First-principles data

r²SCAN predicts that orthorhombic Hf4TeS (Amm2) has a calculated band gap of 0.00 eV.

r²SCAN+D3(BJ) gives monoclinic Al2Se2ClBr (Cm) a calculated band gap of 3.71 eV.

HSE predicts that InBiO2 (P63/mmc) (-1.2% biaxial strain in the (11-20) plane) has a calculated band gap of 0.00 eV.

LDA predicts that LiInSe2 (I41/amd) has a calculated band gap of 0.30 eV. Measurements on LiInSe2 (Pna21) find a band gap of 2.85 eV.

HSE predicts that tetragonal CaAl2Te4 (P4/nbm) (+1% biaxial (001) strain at constant perpendicular cell length) has a calculated band gap of 2.00 eV.

SOGGA11 predicts that monoclinic MgCdHg2S4 (Pm) has a calculated band gap of 1.50 eV.

HSE12s gives trigonal MgPb2SSe2 (P-3m1) a calculated band gap of 0.93 eV.

B1WC predicts that monoclinic InIBr2 (Cm) has a calculated band gap of 3.08 eV.

HSE predicts that tetragonal Y4Sn2N (I4/mmm) (keeping the Y4Ge2N lattice) has a calculated band gap of 0.00 eV.

AM05 gives CuYIn (P63/mmc) a calculated band gap of 0.00 eV.

LC-ωPBE predicts that monoclinic NiNb2O6 (C2/m) has a calculated band gap of 9.39 eV. Measurements on NiNb2O6 (columbite-type orthorhombic, Pbcn) find a band gap of 2.2 eV.

GGA-PBEsol predicts that trigonal K2AgIrCl6 (P-3m1) (uniaxial [1-100] strain of +1%) has a calculated band gap of 1.75 eV.

HSE gives monoclinic Al2SeSTe (Cc) a calculated band gap of 3.44 eV.

HSE gives trigonal Fe2Ga2S5 (P-3m1) (uniaxial [11-20] strain of +1.2%) (remark: not the ground state) a calculated band gap of 1.60 eV.

HSE predicts that tetragonal In3GaSb4 (I-42m) has a calculated band gap of 0.31 eV.

HSE predicts that Zn5S3Te2 (C2) (+3% uniaxial strain along [010], other dimensions held) has a calculated band gap of 2.30 eV.

HSE gives orthorhombic Mg2ZnSSe2 (Imm2) a calculated band gap of 3.32 eV.

HSE gives RaSrBr4 (R-3m) (+3% biaxial strain in the (0001) plane) a calculated band gap of 5.15 eV.

evGW0@PBEsol gives tetragonal ZnGa2SiN4 (I-42m) (keeping the ZnIn2SiN4 lattice) a calculated band gap of 2.67 eV.

BEEF-vdW gives monoclinic Y4Si3Ge5 (C2) a calculated band gap of 0.00 eV.

HSE predicts that tetragonal KTlTe2 (I4/mcm) has a calculated band gap of 0.79 eV.

GW (G0W0 from r²SCAN) predicts that β-SeO2 (Pmc21) (-1.6% biaxial strain in the (001) plane) has a calculated band gap of 5.75 eV.

GGA-PBEsol predicts that TiP-type ZrAs (P63/mmc) (+3.6% shear strain between [11-20] and [0001]) has a calculated band gap of 0.00 eV. Experimentally, unstrained ZrAs (P63/mmc) has a band gap of 0 eV (metallic, no gap).

WC gives monoclinic Mg2HfO4 (C2/m) a calculated band gap of 3.81 eV.

mBJ predicts that monoclinic GaAlNP (Cc) has a calculated band gap of 2.48 eV.

HSE predicts that tetragonal MoWO6 (P4/n) has a calculated band gap of 1.67 eV.

GGA-PBEsol gives tetragonal Ti2Pt2Ni2InAl (P-4m2) (uniaxial [001] strain of -1%) a calculated band gap of 0.00 eV.

revM06 predicts that Ga2Te2Se (Cm) has a calculated band gap of 2.25 eV. Measurements on Ga2Te2Se (defect zincblende with ordered vacancy planes, F-43m) find a band gap of 1.22 eV (optical transmission and reflectance).

HSE gives In5AlSb6 (P3m1) a calculated band gap of 0.56 eV.

HSE gives rhombohedral InGaZnO4 (R3m) (+1% biaxial (10-10) strain at constant perpendicular cell length) a calculated band gap of 2.83 eV. Experimentally, unstrained InGaZnO4 (R-3m) has a band gap of 3.5 eV (single crystal).

HSE predicts that Cr3Si-type V3Pt (uniaxial [110] strain of +1.5%) has a calculated band gap of 0.00 eV. As measured, unstrained V3Pt (Pm-3n) has a band gap of 0 eV (a metal, no gap).

HSE predicts that monoclinic LuWN3 (Pm) has a calculated band gap of 1.61 eV.